Compound & Symmetry & System & Method & Remark & Result & lab value \\
\hline
TaNbC2 & P-6m2 & - & PET-OMAD-S (machine-learned potential) & - & Voigt–Reuss–Hill shear modulus 160.1 GPa; polycrystalline Young's modulus (Hill) 407.9 GPa; elastic stiffness coefficient c11 546.5 GPa; elastic stiffness coefficient c12 183.6 GPa; elastic stiffness coefficient c13 162.6 GPa; elastic stiffness coefficient c33 594.1 GPa & - \\
HfZrSn2Se8 & - & 2D sheet, +2.4% in-plane uniaxial strain perpendicular to the shortest lattice vector & HSE03 & doubtful: the step to a band edge, which was taken from another method's bands, may not hold here & calculated bandgap 0.00 eV & - \\
Pb3SiC2 & P3m1 & under 0.5 GPa pressure & r²SCAN & - & lattice constant a 3.335 Å; unit-cell edge length c 12.72 Å; mass density 9.132 g/cm³; average nearest-neighbor distance 2.204 Å; first-shell ⟨d⟩ at the Pb site 2.590 Å & - \\
In3YAl2N6 & Cm & - & GGA-PBE & - & mass density 5.464 g/cm³; average nearest-neighbor distance 2.015 Å; lattice constant a 12.76 Å; lattice constant b 3.459 Å; unit-cell edge length c 8.159 Å; interaxial angle β in the conventional cell 105.3 degrees & - \\
AlIn & Fd-3m & - & GGA-PBE & - & formation energy from the elements 0.19 eV atom⁻¹ & - \\
CdZnSe2 & P-4m2 & - & r²SCAN & - & calculated minimum direct band gap 1.294 eV & CdZnSe2 (alloy, F-43m): band gap = 2.1 eV (experimental value quoted from Adachi's 2009 compilation) \\
YScGaN3 & P3m1 & ε_[11-20] = +1%, uniaxial & GLLB-SC & - & calculated minimum direct band gap 3.208 eV & - \\
TaNbTe4 & P-6m2 & under 4 GPa pressure & rev-vdW-DF2 & - & DOS within ~0.2 eV of E_F 0.972 states/eV per atom & - \\